First-principles data

## Cs5AuO2Te (P4/mmm)
HSE06 hybrid DFT results
lattice constant a: 6.001 Å
length of lattice vector c: 9.850 Å
volumetric mass density: 4.780 g/cc
avg. NN distance r_NN: 2.776 Å

## cubic Zr-Nb-Mn compound ZrNbMn4 (F-43m, no. 216), spins up-up-down-down
DFT (PBEsol) results
lattice constant a: 6.819 Å
volumetric mass density: 8.460 g/cc
avg. NN distance r_NN: 2.548 Å

## orthorhombic Ni-Ag-Cu-Sn compound NiAg2CuSn2 (Immm, no. 71)
DFT (PBEsol) results
lattice constant a: 3.955 Å
b: 4.180 Å
length of lattice vector c: 12.62 Å
volumetric mass density: 9.161 g/cc
avg. NN distance r_NN: 2.647 Å

## Al2TaNbO8 (Pnc2), at 12 GPa
r2SCAN meta-GGA results
lattice constant a: 4.694 Å
b: 4.413 Å
length of lattice vector c: 11.13 Å
volumetric mass density: 6.564 g/cc
avg. NN distance r_NN: 1.857 Å

## CoPtO2 delafossite, -3% uniaxial strain along [1-100]
r2SCAN meta-GGA results
lattice constant a: 2.767 Å
length of lattice vector c: 17.87 Å
volumetric mass density: 11.77 g/cc
avg. NN distance r_NN: 1.907 Å
minimum distance from Co to its nearest neighbors: 1.876 Å
distance from cobalt to the furthest atom in its first coordination sphere: 1.894 Å
experiment: unstrained CoPtO2 (delafossite, R-3m): a = 2.82, c = 17.8 Å

## orthorhombic CH2ClI (Pna21, no. 33)
HSE06+D3 results
lattice constant a: 8.385 Å
b: 4.729 Å
length of lattice vector c: 21.39 Å
volumetric mass density: 2.763 g/cc
avg. NN distance r_NN: 1.429 Å
experiment: a = 7.967, b = 4.87, c = 21.351 Å (180 K, diffraction, on the paper's own axes)

## Ga6AlPSb6 (Imm2)
HSE06 hybrid DFT results
lattice constant a: 4.275 Å
b: 29.94 Å
length of lattice vector c: 6.029 Å
volumetric mass density: 5.194 g/cc
avg. NN distance r_NN: 2.575 Å
minimum distance from P to its nearest neighbors: 2.401 Å

## LuInSc2Tl4Se8 (C2/m), at 1 GPa
r2SCAN meta-GGA results
lattice constant a: 13.84 Å
b: 7.981 Å
length of lattice vector c: 8.959 Å
volumetric mass density: 7.165 g/cc
avg. NN distance r_NN: 2.876 Å
minimum distance from Se to its nearest neighbors: 2.736 Å

## tetragonal lanthanum iridium palladium antimonide LaIrPdSb2 (P4/nmm, no. 129)
r2SCAN meta-GGA results
lattice constant a: 4.635 Å
length of lattice vector c: 10.43 Å
volumetric mass density: 10.09 g/cc
avg. NN distance r_NN: 2.798 Å
minimum distance from Ir to its nearest neighbors: 2.598 Å
distance from iridium to the furthest atom in its first coordination sphere: 2.617 Å

## rhombohedral niobium sulfide NbS2 (R-3m, no. 166), +1.5% uniaxial strain along [1-100]
r2SCAN+D3(BJ) results
lattice constant a: 3.405 Å
length of lattice vector c: 18.09 Å
volumetric mass density: 4.348 g/cc
avg. NN distance r_NN: 2.474 Å
minimum distance from S to its nearest neighbors: 2.474 Å
distance from sulfur to the furthest atom in its first coordination sphere: 2.481 Å
experiment: unstrained NbS2 (rhombohedral, R3m): density 4.4 g/cm³ (298 K)

## monoclinic bismuth phosphide BiP (C2/m, no. 12), at 0.5 GPa
DFT (PBEsol) results
lattice constant a: 11.23 Å
b: 3.221 Å
length of lattice vector c: 6.393 Å
volumetric mass density: 7.325 g/cc
avg. NN distance r_NN: 2.447 Å
minimum pair distance r_min around Bi sites: 2.690 Å

## hexagonal tantalum niobium boride TaNbB4 (P6/mmm, no. 191)
r2SCAN meta-GGA results
lattice constant a: 3.093 Å
length of lattice vector c: 6.643 Å
volumetric mass density: 9.566 g/cc
avg. NN distance r_NN: 2.003 Å

## monoclinic strontium lanthanum tantalum oxide Sr2LaTaO6 (C2/m, no. 12), -1% biaxial strain in the (001) plane
HSE06 hybrid DFT results
lattice constant a: 10.10 Å
b: 5.917 Å
length of lattice vector c: 6.017 Å
volumetric mass density: 6.546 g/cc
avg. NN distance r_NN: 2.139 Å
minimum distance from La to its nearest neighbors: 2.362 Å

## orthorhombic titanium selenide TiSe (Pnma, no. 62)
r2SCAN meta-GGA results
lattice constant a: 6.466 Å
b: 3.482 Å
length of lattice vector c: 6.242 Å
volumetric mass density: 5.995 g/cc
avg. NN distance r_NN: 2.535 Å
experiment: a = 6.462, b = 3.494, c = 6.222 Å (diffraction, on the paper's own axes)

## monoclinic lanthanum yttrium scandium oxide La2YScO6 (P21/c, no. 14)
HSE06 hybrid DFT results
lattice constant a: 5.757 Å
b: 5.944 Å
length of lattice vector c: 10.08 Å
volumetric mass density: 5.932 g/cc
avg. NN distance r_NN: 2.182 Å
lattice angle β of the conventional cell: 124.5 degrees

## monoclinic Hf3SSe3Te2 (Cm, no. 8)
r2SCAN+rVV10 results
lattice constant a: 14.37 Å
b: 3.807 Å
length of lattice vector c: 9.300 Å
volumetric mass density: 7.268 g/cc
avg. NN distance r_NN: 2.664 Å
lattice angle β of the conventional cell: 107.8 degrees